Computed values

Q: What does rev-vdW-DF2 give for an ultrathin sheet of orthorhombic germanium selenide (thickness of 2 layers)?
A: The ionization energy is 4.72 eV.
In the lab, GeSe (orthorhombic (GeS-type, Pnma)) shows an ionisation energy of 5.47 eV (photoemission).

Q: What does HSE06@PBE give for the (110) surface of CdZnTe2 (I-42d) (8.9 Å film)?
A: The CBM depth below vacuum is 3.30 eV.

Q: What does PET-OMAD-S (machine-learned potential) give for a neutral Hf vacancy in HfZrN2 (P-6m2) (36-atom cell, from the pure elements)?
A: The energy of formation is 4.80 eV.

Q: What does DFT-LDA give for an ultrathin sheet of 1T-tin disulfide (thickness of 4 layers)?
A: The ionization energy is 6.69 eV.
Experimentally, SnS2 (P-3m1) has an ionisation energy of 6.44 eV (single crystal, 300 K, slight surface contamination, possible band bending, XPS).

Task: estimate the rev-vdW-DF2 result for a Ti2BC(100) slab (P21/m) (8.7-Å-thick slab).
Answer: workfunction 3.46 eV

Q: What does r2SCAN+rVV10 give for a mercury telluride(100) slab (I-4m2) (14.7-Å-thick slab) (remark: doubtful: it includes the strain energy of another functional's geometry)?
A: The surface energy σ is 0.25 J/m².

Task: estimate the revPBE result for a ZrAgZnC2(100) slab (I-4m2) (6.1-Å-thick slab) (remark: doubtful).
Answer: electronic density of states near the Fermi level (within about 0.2 eV) 0.111 states/eV per atom

Q: What does DFT-LDA give for antimony telluride (R-3m) (remark: doubtful: it includes the strain energy of another functional's geometry)?
A: The formation energy from the elements is -0.11 eV/atom.
When it is measured, the formation enthalpy is -56.5 kJ/mol (rhombohedral, 298 K).

Q: What does MACE-MPA-0 (machine-learned potential) give for L10 FePt (P4/mmm)?
A: The volume is 14.1 A^3/atom.
Experiment gives it a volume of 13.70 Å³/atom (diffraction).

Q: What does PET-MAD-S 1.6 (machine-learned potential) give for YB2C2 (P4/mbm)?
A: The Voigt–Reuss–Hill shear modulus is 104.1 GPa, the Hill-averaged Young's modulus is 261.3 GPa, the single-crystal elastic constant C11 is 451.6 GPa, the single-crystal elastic constant C12 is 212.7 GPa, the single-crystal elastic constant C13 is 71.99 GPa and the single-crystal elastic constant C33 is 193.0 GPa.
When it is measured, the shear modulus is 87 GPa (polycrystal) and the Young's modulus is 207 GPa (polycrystal).

Q: What does DFT (PBEsol) give for Bi at the As position (site 1 of 4) in Ga5PAs4 (R3m) (dopant: Bi, 6.25%)?
A: The cell length a is 3.996 Å, the length of lattice vector c is 48.87 Å, the average nearest-neighbor distance at the 4-coordinate dopant site is 2.615 Å and the per-atom volume change ΔV/V0 is 1.765 %.

Task: estimate the DFT (PBE) result for InAlO3 (R32).
Answer: calculated density 5.777 g/cm3, mean nearest-neighbour distance 1.991 Å, cell length a 5.240 Å, length of lattice vector c 13.76 Å and average distance from In to its 6 nearest neighbors 2.205 Å